Simulation summary

Formula  Symmetry  experiment  Functional  Remark  Theoretical electronic band gap [eV]
PuTa4S8  C2/m  -  HSE  -  0.00
Ba2BiNbO6  R-3  Ba2BiNbO6 (double perovskite, R-3): band gap = 2.8 eV (film, 300 K, UV-vis-NIR absorption)  GW (G₀W₀@r²SCAN)  -  3.43
BaNpO6Tb  P-31c  -  HSE  4f levels left out  3.20
KNp2Rb3Te6  C2/m  -  HSE  -  1.03
Ca2AgTeO6  P1  -  HSE  -  1.95
Cl6ScSrTl  P-31c  -  HSE  -  4.47
Ce3Ta2N6  I4/mmm  -  HSE  -  0.00
PaRbS2Se  P4/mmm  -  r²SCAN+rVV10  -  1.29
LaNb3O9  C2/m  LaNb3O9 (perovskite): band gap = 3.22 eV  HSE  -  3.24
Cs2O7Rb2V2  C2/m  -  HSE  -  5.13
K4LaNp3O12  Im-3m  -  HSE  -  2.73
La4IrTe3  P2/c  -  r²SCAN+rVV10  -  0.00
BaH6Mg2  P4/mmm  -  r²SCAN  -  3.13
Br6CuRbTl  P1  -  HSE  -  2.03
boralsilite (Al16B6O37Si2)  -  -  HSE  -  6.30
Ba3CaPt8  R3m  -  r²SCAN  -  0.00
B12Br12Cs2  R-3  -  HSE  -  3.88
Ga5HO8  P63mc  -  HSE  -  4.36
ISeY  Pmmn  -  r²SCAN+rVV10  -  2.54
GaYZr  I4/mmm  -  r²SCAN  -  0.00
RhSi3Y3  Pnma  -  HSE  -  0.00
KS5SiTa  P-1  -  r²SCAN  -  1.16
Au3GeSb  C2/m  -  r²SCAN  -  0.00
Sc4Ir2Pt  R-3m  -  r²SCAN  -  0.00
OSc  P63/mmc  -  r²SCAN  -  0.00
Ag2Se  P212121  band gap = 0.07 eV (approximate)  HSE  -  0.00
CuMg14Nb  P-6m2  -  r²SCAN  -  0.00
AgHgSbSe2  P21/m  -  HSE  -  0.42
Sr11InSb9  Iba2  -  r²SCAN+rVV10  -  1.17
NiSn3Sr3  C2/m  -  r²SCAN  -  0.00
PtSnSe4  P2/m  -  HSE  -  0.88
Sr4Zr4O11  P1  -  HSE  -  1.16